Calculated properties

With HSE06@PBE, we obtain for ordered CdSe<sub>0.5</sub>Te<sub>0.5</sub> (11-20) [#156] (6.7 Å film) a calculated energy band gap of 2.38 eV.
With DFT-PBE, we obtain for the Sn<sub>i</sub> (q = 0) defect in MgZnSn<sub>2</sub>O<sub>6</sub> [#146] (40-atom cell, from the pure elements) an energy of formation of 5.65 eV.
Calculations on Ca<sub>2</sub>HgSn [#139] with DFT-PBE yield a largest normal-mode wavenumber at the simulation cell's Brillouin-zone center of 190.3 cm^-1.
With DFT (r2SCAN), we obtain for Pt<sub>3</sub>PdGeSi<sub>3</sub> [#6] an electronic DOS in a window of about ±0.4 eV centered on the Fermi energy of 0.256 states/eV per atom.
In the lab, ZnO (P63mc) shows a volume of 11.90 Å³/atom (293 K, diffraction). Calculations on ZnO [F-43m] with DFT (r2SCAN) yield a mean atomic volume of 11.8 Å3/atom.
With rVV10, we obtain for the V<sub>S</sub> (q = 0) defect (site 1 of 3) in ordered MoS<sub>1.5</sub>Te<sub>0.5</sub> [#156] (24-atom cell) a mean radial displacement of the defect's first coordination shell (positive outward) of -0.031 Å and a maximum change in position of a host atom of 0.037 Å.
With DFT-PBE, we obtain for the (110) surface of MoGeSi [I4mm] (6.9 Å film) an electronic DOS in a window of about ±0.2 eV centered on the Fermi energy of 0.705 states/eV per atom.
Calculations on a (11-20) slab of Ca<sub>2</sub>N (about 9 Å thick, with Ba for the outermost Ca) with r2SCAN+rVV10 yield a vacuum work function of 2.25 eV.